{"formula": "hexagonal GaTe", "sg": "P63/mmc", "xc": "PBE+D3(BJ)", "ρ_calc [g/cm3]": 5.476, "mean nearest-neighbour (NN) spacing [angstrom]": 2.563, "cell parameter a [angstrom]": 4.073, "cell parameter along the c axis [angstrom]": 16.66, "minimum distance from Ga to any other atom [angstrom]": 2.447, "experimental value": "a = 4.06, c = 16.96 Å (GaS type); GaTe (monoclinic, C2/m): density = 5.44 g/cm³"}
{"formula": "ordered Ga0.5Al0.5N", "sg": "P3m1, no. 156", "xc": "DFT (PBEsol)", "ρ_calc [g/cm3]": 4.744, "mean nearest-neighbour (NN) spacing [angstrom]": 1.911, "cell parameter a [angstrom]": 3.147, "cell parameter along the c axis [angstrom]": 10.18, "mean Ga-site bond distance (CN = 4) [angstrom]": 1.938}
{"formula": "Al2NAs", "sg": "P3m1, no. 156", "xc": "PBE+D3(BJ)", "ρ_calc [g/cm3]": 4.236, "mean nearest-neighbour (NN) spacing [angstrom]": 2.236, "cell parameter a [angstrom]": 3.041, "cell parameter along the c axis [angstrom]": 13.99, "average first-shell bond length around the As site [angstrom]": 2.652}
{"formula": "ordered Hf0.5Zr0.5O", "sg": "P321, no. 150", "xc": "DFT (PBEsol)", "ρ_calc [g/cm3]": 10.13, "mean nearest-neighbour (NN) spacing [angstrom]": 2.159, "cell parameter a [angstrom]": 5.210, "cell parameter along the c axis [angstrom]": 6.310, "average first-shell bond length around the Zr site [angstrom]": 2.214}
{"formula": "antifluorite rubidium telluride", "sg": "Fm-3m, no. 225", "xc": "DFT (PBEsol)", "ρ_calc [g/cm3]": 3.299, "mean nearest-neighbour (NN) spacing [angstrom]": 3.654, "cell parameter a [angstrom]": 8.439, "mean Te-site bond distance (CN = 8) [angstrom]": 3.654, "experimental value": "a = 8.49 Å (powder); Rb2Te (phase not stated): density = 3.62 g/cm³ (pycnometric)"}
{"formula": "ordered Sc0.4In0.4Ga0.2N", "sg": "R3m, no. 160", "xc": "DFT (PBEsol)", "ρ_calc [g/cm3]": 6.699, "mean nearest-neighbour (NN) spacing [angstrom]": 2.233, "cell parameter a [angstrom]": 3.190, "cell parameter along the c axis [angstrom]": 38.75, "mean Ga-site bond distance (CN = 6) [angstrom]": 2.180}
{"formula": "Cd2STe", "sg": "P-4m2", "xc": "DFT (PBEsol)", "ρ_calc [g/cm3]": 5.446, "mean nearest-neighbour (NN) spacing [angstrom]": 2.622, "cell parameter a [angstrom]": 4.369, "cell parameter along the c axis [angstrom]": 6.141, "average first-shell bond length around the Cd site [angstrom]": 2.570}
{"formula": "PbCl2 (lead(II) chloride)", "sg": "Fm-3m, no. 225", "case": "-3% uniaxial strain along [110]", "xc": "DFT (PBEsol)", "ρ_calc [g/cm3]": 5.596, "mean nearest-neighbour (NN) spacing [angstrom]": 2.966, "d_min(Pb–first shell) [angstrom]": 2.966, "maximum first-shell Pb–neighbour separation r_max [angstrom]": 3.022, "average transverse strain [%]": 1.233, "experimental value": "unstrained PbCl2 (cotunnite, Pnma): density = 5.9 g/cm³"}
{"formula": "CrCo2", "sg": "I4/mmm", "xc": "DFT (PBEsol)", "ρ_calc [g/cm3]": 9.159, "mean nearest-neighbour (NN) spacing [angstrom]": 2.436, "cell parameter a [angstrom]": 2.442, "cell parameter along the c axis [angstrom]": 10.33, "mean Co-site bond distance (CN = 8) [angstrom]": 2.439}
{"formula": "HfCrN2", "sg": "P-6m2, no. 187", "xc": "DFT (PBEsol)", "ρ_calc [g/cm3]": 10.77, "mean nearest-neighbour (NN) spacing [angstrom]": 2.127, "cell parameter a [angstrom]": 2.989, "cell parameter along the c axis [angstrom]": 5.149, "mean Cr-site bond distance (CN = 6) [angstrom]": 2.100}
{"formula": "Hg5S3SeTe", "sg": "Imm2", "xc": "r2SCAN meta-GGA", "ρ_calc [g/cm3]": 7.579, "mean nearest-neighbour (NN) spacing [angstrom]": 2.629, "cell parameter a [angstrom]": 4.350, "cell length b [angstrom]": 4.351, "cell parameter along the c axis [angstrom]": 30.23, "mean Hg-site bond distance (CN = 4) [angstrom]": 2.651}
{"formula": "PtIrNi2Si4", "sg": "Pm, no. 6", "xc": "DFT (PBE)", "ρ_calc [g/cm3]": 9.360, "mean nearest-neighbour (NN) spacing [angstrom]": 2.357, "cell parameter a [angstrom]": 5.307, "cell length b [angstrom]": 3.462, "cell parameter along the c axis [angstrom]": 5.958, "∠(a, c) of the conventional cell [deg]": 90.11}
{"formula": "KSc3VP4", "sg": "P-43m, no. 215", "case": "-1.2% biaxial strain in the (001) plane", "xc": "DFT-LDA", "ρ_calc [g/cm3]": 2.520, "mean nearest-neighbour (NN) spacing [angstrom]": 2.458, "d_min(Sc–first shell) [angstrom]": 2.553, "maximum first-shell Sc–neighbour separation r_max [angstrom]": 2.555, "ε⊥ (normal to the (001) plane) [%]": 1.480}
{"formula": "B1 rubidium hydride", "case": "+1.5% biaxial strain in the (001) plane", "xc": "DFT (PBEsol)", "ρ_calc [g/cm3]": 2.712, "mean nearest-neighbour (NN) spacing [angstrom]": 2.942, "d_min(H–first shell) [angstrom]": 2.942, "maximum first-shell H–neighbour separation r_max [angstrom]": 3.000, "ε⊥ (normal to the (001) plane) [%]": -0.463, "experimental value": "unstrained RbH (rock salt, Fm-3m): density = 2.59 g/cm³ (X-ray density)"}
{"formula": "ordered CdSe0.5Te0.5", "sg": "P3m1, no. 156", "xc": "DFT (PBE)", "ρ_calc [g/cm3]": 5.413, "mean nearest-neighbour (NN) spacing [angstrom]": 2.735, "cell parameter a [angstrom]": 4.536, "cell parameter along the c axis [angstrom]": 7.427, "mean Cd-site bond distance (CN = 4) [angstrom]": 2.782}
{"formula": "hcp Ta", "sg": "P63/mmc", "xc": "DFT (PBEsol)", "ρ_calc [g/cm3]": 16.64, "mean nearest-neighbour (NN) spacing [angstrom]": 2.864, "cell parameter a [angstrom]": 2.864, "cell parameter along the c axis [angstrom]": 5.084, "minimum distance from Ta to any other atom [angstrom]": 2.864, "experimental value": "Ta (Im-3m): density = 16.6 g/cm³ (bulk)"}
{"formula": "BaCaHf2O6", "sg": "I-42m", "xc": "r2SCAN meta-GGA", "ρ_calc [g/cm3]": 7.683, "mean nearest-neighbour (NN) spacing [angstrom]": 2.185, "cell parameter a [angstrom]": 5.731, "cell parameter along the c axis [angstrom]": 8.296, "mean Ba-site bond distance (CN = 8) [angstrom]": 2.808}
{"formula": "Sc3BN4", "sg": "R-3m, no. 166", "xc": "DFT (PBEsol)", "ρ_calc [g/cm3]": 4.325, "mean nearest-neighbour (NN) spacing [angstrom]": 2.110, "cell parameter a [angstrom]": 3.040, "cell parameter along the c axis [angstrom]": 29.02, "mean B-site bond distance (CN = 6) [angstrom]": 1.990}
{"formula": "AuAgIn8", "sg": "C222", "xc": "DFT (PBE)", "ρ_calc [g/cm3]": 7.843, "mean nearest-neighbour (NN) spacing [angstrom]": 2.893, "cell parameter a [angstrom]": 6.577, "cell length b [angstrom]": 12.05, "cell parameter along the c axis [angstrom]": 6.537, "mean Ag-site bond distance (CN = 8) [angstrom]": 2.911}
{"formula": "Zn2CdPbO4", "sg": "P4mm, no. 99", "xc": "rev-vdW-DF2", "ρ_calc [g/cm3]": 6.959, "mean nearest-neighbour (NN) spacing [angstrom]": 2.111, "cell parameter a [angstrom]": 4.015, "mean Zn-site bond distance (CN = 4) [angstrom]": 2.060}
{"formula": "Pt2CuAu", "sg": "Fm-3m", "xc": "DFT (PBEsol)", "ρ_calc [g/cm3]": 18.27, "mean nearest-neighbour (NN) spacing [angstrom]": 2.678, "cell parameter a [angstrom]": 6.184, "mean Au-site bond distance (CN = 8) [angstrom]": 2.678}
{"formula": "PtCoSi", "sg": "P6_3/mmc, no. 194", "xc": "DFT (PBE)", "ρ_calc [g/cm3]": 12.38, "mean nearest-neighbour (NN) spacing [angstrom]": 2.428, "cell parameter a [angstrom]": 3.986, "cell parameter along the c axis [angstrom]": 5.499, "mean Co-site bond distance (CN = 3) [angstrom]": 2.301}
{"formula": "TaSnS4", "sg": "P2/m, no. 10", "xc": "PBE+D3(BJ)", "ρ_calc [g/cm3]": 5.543, "mean nearest-neighbour (NN) spacing [angstrom]": 2.487, "cell parameter a [angstrom]": 5.640, "cell length b [angstrom]": 3.514, "cell parameter along the c axis [angstrom]": 6.470, "∠(a, c) of the conventional cell [deg]": 90.97}
{"formula": "RuNbN2", "sg": "P3m1, no. 156", "xc": "DFT (PBE)", "ρ_calc [g/cm3]": 7.312, "mean nearest-neighbour (NN) spacing [angstrom]": 1.987, "cell parameter a [angstrom]": 3.278, "cell parameter along the c axis [angstrom]": 5.418, "mean Ru-site bond distance (CN = 4) [angstrom]": 1.977}